Benchmark for C49H26 (P1)

Volume: calculated: r2SCAN+rVV10 9.89 Å³/atom | lab: 10.42 Å³/atom (120 K, diffraction)